Calculated properties

Sb7Sm2Zn6 (R-3m) / DFT-r2SCAN / volume per atom: 27.7 Å^3/atom
AsSmTe (Pnma) / DFT-r2SCAN / volume per atom: 26.6 Å^3/atom [lab value: volume = 25.89 Å³/atom (293 K, diffraction)]
BrCs2I6Tl3 (P4mm) / r2SCAN+rVV10 / volume per atom: 45.9 Å^3/atom
MnO6PbSi2 (C2) / r2SCAN+U / max. atomic moment: 4.13 Bohr magnetons / saturation magnetization: 0.00 T / min(E_non-FM) − EFM: -20.3 meV per magnetic atom
FLiNi4O4 (I4/mmm) / r2SCAN+U / volume per atom: 9.0 Å^3/atom
C2HO2NS2 (P21/c) / r2SCAN+D4 / volume per atom: 14.8 Å^3/atom
MoCl3 (P-1) / r2SCAN+rVV10 / net magnetic moment μ: 0.00 μ_B/atom
BiLuSe3 (Cmc21) / r2SCAN+rVV10 / theoretical minimum vertical gap between the valence and conduction bands: 2.01 eV
CaLu2Te4 (C2/m) / r2SCAN+rVV10 / net magnetic moment μ: 0.00 μ_B/atom
Pt3Sr7 (P63mc) / DFT-PBE / volume per atom: 35.3 Å^3/atom [lab value: Pt3Sr7 (Pnma): volume = 34.24 Å³/atom (diffraction)]
CrLiTe3V (R3c) / r2SCAN+rVV10 / formation energy: -0.68 eV atom⁻¹
H4MgSr (Cmc21) / r2SCANh / net magnetic moment μ: 0.00 μ_B/atom
Cl3F3S (I-4) / r2SCAN+D4 / net magnetic moment μ: 0.00 μ_B/atom
B2LaRe2 (I4/mmm) / DFT-r2SCAN / theoretical VBM–CBM gap: 0.00 eV
rock-salt AgF (Fm-3m) / PBE0 / formation energy: -1.07 eV atom⁻¹ [lab value: formation enthalpy = -204.6 kJ/mol (298 K)]
MgNi3O6 (R3) / DFT-r2SCAN / max. atomic moment: 1.45 Bohr magnetons / saturation magnetization: 0.26 T / min(E_non-FM) − EFM: 2.9 meV per magnetic atom
CsH (Cmcm) / r2SCAN+rVV10 / volume per atom: 28.2 Å^3/atom [lab value: CsH (Fm-3m): volume = 32.40 Å³/atom (diffraction)]
IrO4Rh (P21/c), species: H2 / DFT-r2SCAN / energy liberated on incorporation of H2: 2.11 eV per molecule / relative mass taken up as H2 in the first step: 0.28 %
Tl2BiInO4 (C2/c) / r2SCAN+rVV10 / volume per atom: 18.6 Å^3/atom
MnO4V (Pnc2) / DFT-HSE06 / theoretical VBM–CBM gap: 0.00 eV
Os9Rh2Ta5W4 (I4/m) / DFT-PBE / formation energy: -0.11 eV atom⁻¹
PtSb2 (Pnnm) / the RPA on formation and cohesion (on PBEsol's orbitals) / E_f (RPA): -0.51 eV atom⁻¹ [lab value: PtSb2 (Pa-3): formation enthalpy = -159.6 kJ/mol (powder, high-temperature direct synthesis calorimetry)]
H4MgNi (Cmcm) / DFT-r2SCAN / formation energy: -0.14 eV atom⁻¹
Zr3Si2 (P4/mbm) / DFT-PBE / volume per atom: 18.7 Å^3/atom